First-principles data

At the SCAN level, η-AuSn4 (space group Ccce) shows a volume per atom of 25.1 Å³/atom. Experimentally, AuSn4 (Aea2) has a volume of 24.84 Å³/atom (diffraction).
At the r²SCAN level, TaVIr2 (space group P4/mmm) (1 + 1 superlattice) shows a volume per atom of 14.8 Å³/atom.